Simulation summary

Formula, Symmetry, Method, Remark, Result, measured
Cs2Na(CO3)F, C2, the RPA on formation and cohesion (on r2SCAN's orbitals), -, RPA-calculated E_form -2.11 eV atom⁻¹, -
SrCa2Sb2, P-3m1, the RPA on formation and cohesion (on r2SCAN's orbitals), -, RPA-calculated E_form -1.18 eV atom⁻¹; RPA cohesive energy 3.20 eV atom⁻¹, -
Ti2N, P4/nmm, the RPA on formation and cohesion (on r2SCAN's orbitals), from hcp Ti, RPA-calculated E_form -1.26 eV atom⁻¹, Ti2N (P42/mnm): formation enthalpy = -397.4 kJ/mol (handbook value quoted as experimental)
defect chalcopyrite zinc gallium telluride, I-4, the RPA on formation and cohesion (on r2SCAN's orbitals), -, RPA-calculated E_form -0.49 eV atom⁻¹; RPA cohesive energy 2.70 eV atom⁻¹, -
In2AlAs3, I-4m2, the RPA on formation and cohesion (on r2SCAN's orbitals), from fcc In and grey As, RPA-calculated E_form -0.42 eV atom⁻¹, -
Ti2ZnN, Cmcm, the RPA on formation and cohesion (on r2SCAN's orbitals), from hcp Ti, RPA-calculated E_form -1.05 eV atom⁻¹, -
Mg2Si2As3P, C2, the RPA on formation and cohesion (on r2SCAN's orbitals), from grey As, RPA-calculated E_form -0.44 eV atom⁻¹, -
hafnium zirconate, P2_1, the RPA on formation and cohesion (on r2SCAN's orbitals), from hcp Zr, RPA-calculated E_form -3.72 eV atom⁻¹, -